* Ga2Co2Y (Cmme), Zr atom occupying an Y lattice site, substituted fraction x = 1/6: MACE-MPA-0 (machine-learned potential) substitution energy 0.6 eV
* GeSiC (I41md): vdW-DF2 (remark: doubtful: it includes the strain energy of another functional's geometry) E_f 0.5 eV/atom
* Cd5S4Te (I-4m2), (100) surface, 6.3 Å film: HSE12 calculated E_g^dir 2.216 eV [experiment: CdS0.8Te0.2 (alloy, wurtzite, P63mc): optical gap 2.0 eV (film, direct allowed transition, optical transmission)]
* CoPtCu4 (P-3m1), (10-10) surface, 9.0 Å film: HSE06 hybrid DFT magnetization M 0.3 μB per atom
* NiCo2VSi5 (P3m1): SevenNet-0 (machine-learned potential) incompressibility 190 GPa
* W3NbSi8 (P4/mmm), neutral vacant W site (site 2 of 2), 48 atoms/cell: DFT-LDA density of states N(E) averaged over approximately E_F ± 0.4 eV 0.238 states/eV per atom
* W4VTiN6 (Pm), S atom occupying a N lattice site (site 4 of 6), substituted fraction x = 1/12: r²SCAN+rVV10 density of states N(E) averaged over approximately E_F ± 0.4 eV 0.445 states/eV per atom
* BiSnSc4N2 (P-6m2), neutral Sn on the Sc site (site 1 of 2), 32 atoms/cell: HSE06 hybrid DFT density of states N(E) averaged over approximately E_F ± 0.4 eV 0.361 states/eV per atom
* Al7P2As3Sb2 (R3m), neutral As vacancy (site 3 of 3), 56-atom cell, from the pure elements: HSE06 hybrid DFT (remark: doubtful: it includes the strain energy of another functional's geometry) formation energy 4.5 eV
* Ir6TeS3 (R3): r2SCAN meta-GGA calculated density 13.45 g/cm^3, average nearest-neighbour interatomic distance 2.360 Å, lattice constant a 6.159 Å, c lattice constant 15.53 Å, mean separation ⟨d⟩ between tellurium and its 6 closest neighbors 2.611 Å, mean separation ⟨d⟩ between sulfur and its 6 closest neighbors 2.432 Å
* alpha-TeO2 (P41212), (101) surface, 12.2 Å film: HSE06 hybrid DFT calculated energy band gap 3.7 eV [experiment: TeO2 (P41212): optical gap 3.69 eV (from a Tauc plot for an indirect gap, at room temperature, by diffuse reflectance, on a powder)]
* (100) CoTa5 surface (C2/m), t_film = 4.8 Å: r2SCAN meta-GGA magnetization M 0.4 μB per atom
* Ga4InCu3Ca2 (P-4m2), neutral Ga on the Ca site, 30 atoms/cell: HSE06 hybrid DFT density of states N(E) averaged over approximately E_F ± 0.4 eV 0.348 states/eV per atom
* Sr2Rh3Sb4 (Fmmm): r2SCAN meta-GGA lattice constant a 6.004 Å, lattice parameter b 10.64 Å, c lattice constant 13.49 Å, calculated density 7.477 g/cm^3, average nearest-neighbour interatomic distance 2.815 Å, closest atom–atom distance 2.623 Å
* (0001) Bi2Ti6N surface (P-3m1), t_film = 14.4 Å: r2SCAN meta-GGA work function φ 3.9 eV
* VNbO5 (Pnma), Cd atom occupying a vanadium lattice site, substituted fraction x = 1/4: r2SCAN meta-GGA calculated widest gap in the density of states around E_F 0.845 eV, calculated HOMO-LUMO energy gap ΔE_HL 0.663 eV
* Ti3Pb2SrO9 (Pm), neutral vacant Pb site (site 1 of 2), 30 atoms/cell: evGW0@r²SCAN (remark: doubtful) calculated widest gap in the density of states around E_F 2.033 eV
* VTiC2, (11-20) film, about 7 Å thick, orientation given in the ordered crystal's axes, with chromium in place of the outermost vanadium: DFT (PBEsol) work function φ 4.0 eV
* Rh2MnTi3 (P4/mmm): DFT-LDA density of states N(E) averaged over approximately E_F ± 0.4 eV 0.814 states/eV per atom
* fct PtFe, Sn atom occupying a Fe lattice site, substituted fraction x = 1/16: r2SCAN meta-GGA lattice constant a 2.749 Å, c lattice constant 3.745 Å, doped-site bond distance d_avg, averaged over the 12 nearest neighbours 2.785 Å, relative change in volume per atom 1.764 %
* AlGaTe2 (Cm): r²SCAN+rVV10 mean atomic volume 31 Å³/atom
* Sc3Ir2Cu (P4/mmm), neutral Sc-on-Ir antisite, 24-atom cell, from the pure elements: HSE06 hybrid DFT (remark: doubtful: it includes the strain energy of another functional's geometry) formation energy 3.4 eV
* (010) Ni2Si surface (Pmmn), t_film = 5.6 Å: DFT (PBEsol) calculated energy band gap 0.0 eV [experiment: bulk Ni2Si (Pnma): band gap 0 eV (metallic, no gap)]
* (010) Ag2Cr2SbS6 surface (C2/m), t_film = 10.7 Å: DFT (PBEsol) EA 4.7 eV